Benchmark for CsCl-type VTc

Lattice constant a: calculated: r2SCAN meta-GGA 3.006 Å | expt.: 3.02 Å (diffraction); 3.025 Å (diffraction)
Volume: calculated: r2SCAN meta-GGA 13.58 Å³/atom; DFT (PBEsol) 13.34 Å³/atom; revTPSS 13.44 Å³/atom; DFT (PBE) 13.78 Å³/atom; r2SCAN+SOC 13.59 Å³/atom; MACE-MPA-0 (machine-learned potential) 13.81 Å³/atom | expt.: 13.77 Å³/atom (diffraction); 13.84 Å³/atom (diffraction)